- Cu3Pt (Pmm2): HSE06 hybrid DFT (remark: doubtful: it includes the strain energy of another functional's geometry) E_form -0.14 eV atom⁻¹; vs lab value: Cu3Pt (Pm-3m): formation enthalpy -43.19 kJ/mol (powder, direct synthesis calorimetry)
- MoSn₃S₆Se₂ (C2/m, monoclinic): PET-OMat-S (machine-learned potential) (remark: without LO-TO splitting) highest-frequency Γ mode without LO–TO splitting 289 cm^-1
- barium triselenide (Pc, monoclinic): r2SCAN meta-GGA (remark: doubtful: it relaxed to a cell whose proportions differ from the given one's by over 8%) E_form -1.20 eV atom⁻¹
- CaLiAuAl (Cmc2₁, orthorhombic): r2SCAN meta-GGA average DOS within approximately ±0.2 eV of the Fermi level 0.422 states/eV per atom
- Sc₂VZn (P4/mmm, tetragonal), keeping the Sc₂NbZn lattice: DFT-LDA (remark: doubtful) average Fermi velocity 2.101 10⁵ m/s
- Sr₂SeTe (P4/nmm, tetragonal): GGA-PBEsol lowest q = 0 optical phonon frequency ν_opt (minus sign if imaginary) -45.47 cm^-1, average ε_∞ 5.739, n_∞ (orientational average) 2.396, optical birefringence (extraordinary minus ordinary) -0.016
- H₅NCl₂ (Imm2, orthorhombic), under an applied pressure of 8 GPa: DFT-LDA computed minimum direct band gap 6.283 eV
- Sc₄AuIn₃ (P4/mmm, tetragonal): HSE06 hybrid DFT average DOS within approximately ±0.2 eV of the Fermi level 0.501 states/eV per atom
- HfZrRu₂As₂ (P-4m2, tetragonal): PET-OMAD-S (machine-learned potential) polycrystalline shear modulus in the Voigt-Reuss-Hill approximation 27.60 GPa, polycrystalline Young's modulus (Hill) 78.24 GPa, elastic stiffness c11 196.2 GPa, elastic stiffness c12 134.9 GPa, elastic stiffness c13 142.8 GPa, elastic stiffness c33 191.3 GPa
- HfRh₂Co (P4/mmm, tetragonal): SCAN magnetization M 0.60 μ_B/atom
- CsKPdCl₄ (Pmmm, orthorhombic), (001) in-plane biaxial strain of +1.5%: r2SCAN meta-GGA elastic strain energy 1.211 meV/atom, average in-plane normal stress (+ tensile, − compressive) 0.375 GPa
- TiCoPdGa (I-4m2, tetragonal), under an applied pressure of 4 GPa: PET-OMat-S (machine-learned potential) (remark: without LO-TO splitting) highest-frequency Γ mode without LO–TO splitting 278 cm^-1